formula & space group & case & theory & cell volume per atom [Å^3/atom] & experimental value \\
\hline
Heusler AgAuZn$_2$ & - & - & PET-MAD-S 1.6 (machine-learned potential) & 15.6 & volume 15.60 Å³/atom (diffraction) \\
monoclinic ordered Sc$_{0.125}$Al$_{0.875}$N & Cm, #8 & - & PET-OMat-S (machine-learned potential) & 11.1 & - \\
trigonal Al2 Lu1 O6 Y1 & P3̄m1, trigonal & under uniaxial strain of +3.6% in the [0001] direction & SCAN & 11.6 & - \\
tetragonal CdF$_2$ (cadmium fluoride) & P4$_2$/mnm, #136 & external pressure of 2.5 GPa & GGA-PBEsol & 14.9 & CdF2 (Fm-3m) at ambient pressure: volume 13.03 Å³/atom (diffraction) \\
cubic Mo & Im-3m, #229 & external pressure of 5 GPa & r2SCAN+rVV10 & 15.3 & Mo (Im-3m) at ambient pressure: volume 15.58 Å³/atom (diffraction) \\
orthorhombic ordered Sc$_{0.5}$Ga$_{0.5}$N & Pmc2$_1$, #26 & - & PET-OMat-S (machine-learned potential) & 13.1 & - \\
orthorhombic ordered W$_{0.5}$Mo$_{0.5}$ & Cmmm, #65 & (010) plane strained biaxially by -0.75% & GGA-PBE & 15.8 & - \\
AuCuSn2 & P-3m1 & -1.5% biaxial strain in the (0001) plane & PET-OMat-S (machine-learned potential) & 21.3 & - \\
ZrSi7C8 & Pm & - & r2SCAN meta-GGA & 11.0 & - \\
tetragonal ordered CdS$_{0.5}$Se$_{0.5}$ & P-4m2, #115 & uniaxial strain ∥ [100]: -1% & GGA-PBE & 27.8 & - \\
rhombohedral Al$_5$As$_2$N$_2$P & R3m, #160 & - & GGA-PBE & 17.4 & - \\
SnGe2Se3 & P3m1 & - & GGA-PBEsol & 23.2 & - \\